Calculated properties

With r2SCAN+rVV10, we obtain for AuCuTe<sub>4</sub> (space group P2/c) a shear modulus of 26 GPa and an E-modulus of 65 GPa. Experiment gives Ni2Si (orthorhombic, Pnma) a formation enthalpy of -34.1 kcal/mol (298 K). With the RPA on formation and cohesion (on PBEsol's orbitals), we obtain for θ-Ni<sub>2</sub>Si a formation energy from exact exchange plus RPA correlation (EXX+RPA) of -0.41 eV atom⁻¹. Calculations on double perovskite ZrMgLa<sub>2</sub>O<sub>6</sub> with DFT-r2SCAN yield a net spin moment of 0.00 μB/atom. Calculations on Re<sub>2</sub>NiO<sub>8</sub> (space group P-3) with DFT-PBE yield a ΔE<sub>f</sub> of -1.52 eV atom⁻¹. In the lab, Li2O (Fm-3m) shows a band gap of 8.0 eV. With DFT-HSE06, we obtain for Li<sub>2</sub>O (space group P6<sub>3</sub>mc) a calculated bandgap energy of 6.82 eV. With DFT-r2SCAN, we obtain for Ni<sub>4</sub>MgCe (space group F-43m) an average binding energy of interstitial H of 0.24 eV atom⁻¹, a volume expansion upon H insertion of 28.1 %, an incorporated H content x (atoms/f.u.) of 6, an energy above competing phases after full H insertion of 25 meV per atom and an average binding energy E<sub>b</sub> of the hydrogen filling the structure of 0.24 eV. Calculations on Au<sub>3</sub>BaNaSb<sub>2</sub> (space group R-3m) with r2SCAN+rVV10 yield an average volume per atom of 28.3 Å³/atom. Experiment gives BF3 (P-1) a volume of 14.54 Å³/atom (diffraction). Calculations on BF<sub>3</sub> (space group P6<sub>3</sub>/m) with r2SCAN+D4 yield an average volume per atom of 12.5 Å³/atom. With DFT-r2SCAN, we obtain for WCaBa<sub>2</sub>O<sub>6</sub> (space group I4/m) a net spin moment of 0.00 μB/atom. With DFT-r2SCAN, we obtain for ZnNaGe (space group P6<sub>3</sub>/mmc) a crystal density of 4.60 g cm⁻³, an energy relative to the most stable decomposition products of 89 meV per atom, a cohesive energy of 2.22 eV atom⁻¹ and a density of states at the Fermi level of 0.33 per eV per atom. Calculations on AgKO<sub>2</sub> (space group P4/mmm) with DFT-r2SCAN yield an average volume per atom of 16.0 Å³/atom. With DFT-r2SCAN, we obtain for Ni<sub>3</sub>Mn<sub>2</sub>Ca (space group P6/mmm) an average volume per atom of 15.1 Å³/atom. Calculations on NiYb<sub>2</sub>H (space group Cmcm) with DFT-r2SCAN (remark: the magnetic order is undecided) yield a maximum atomic magnetic moment μ<sub>max</sub> of 0.28 μB, a saturation magnetic polarisation J<sub>s</sub> of 0.05 T, a modulus of the electron spin polarization P(E<sub>F</sub>) of 64 % and an energy advantage of parallel spin alignment over the best alternative arrangement of 0.0 meV per magnetic atom. With DFT-PBE, we obtain for LaRh3B2 (space group P6/mmm) a crystal density of 9.41 g cm⁻³, an energy relative to the most stable decomposition products of 14 meV per atom, a cohesive energy of 6.32 eV atom⁻¹ and a density of states at the Fermi level of 0.52 per eV per atom. Calculations on LuHO (space group P4/nmm) with r2SCAN+rVV10 yield a ΔE<sub>f</sub> of -2.44 eV atom⁻¹. Calculations on Ba<sub>2</sub>B<sub>3</sub>O<sub>4</sub>F<sub>5</sub> (space group P2<sub>1</sub>) with DFT-r2SCAN yield a crystal density of 4.72 g cm⁻³, an energy relative to the most stable decomposition products of 4 meV per atom and a cohesive energy of 6.10 eV atom⁻¹. Calculations on Ni<sub>2</sub>Cu<sub>3</sub>S<sub>12</sub> (space group P2/m) with r2SCAN+rVV10 (remark: the magnetic order is undecided) yield a net spin moment of 0.14 μB/atom. With DFT-r2SCAN, we obtain for AlSc<sub>2</sub> (space group P6<sub>3</sub>/mmc) a bulk modulus B of 74 GPa, a shear modulus of 51 GPa and an E-modulus of 124 GPa. With optB86b-vdW, we obtain for CdNH<sub>2</sub>I (space group Pmma) an exfoliation energy (E<sub>exf</sub>) of 20.6 meV/Å^2, an IP of the freestanding monolayer of 5.69 eV, a net magnetic moment per unit area of a freestanding monolayer of 0 μB per nm², a calculated smallest direct bandgap minus fundamental bandgap of an isolated layer of 0.00 eV and a calculated ΔE<sub>g</sub> (free-standing 1L − bulk) of 0.30 eV. Calculations on MoCrLa<sub>2</sub>O<sub>6</sub> (space group I4/m) with DFT-PBE yield an average volume per atom of 12.5 Å³/atom. With DFT-PBE, we obtain for GaLaLi<sub>2</sub>Se<sub>4</sub> (space group I-42m) a ΔE<sub>f</sub> of -1.30 eV atom⁻¹. With DFT-r2SCAN, we obtain for UTlO<sub>3</sub> (space group Pm-3m) an average volume per atom of 16.2 Å³/atom. Calculations on SnAgLiTe<sub>2</sub> (space group P4/nmm) with HSEsol yield a calculated bandgap energy of 0.50 eV. Calculations on TiOSe (space group Pmmn) with DFT-PBE yield an average volume per atom of 19.1 Å³/atom.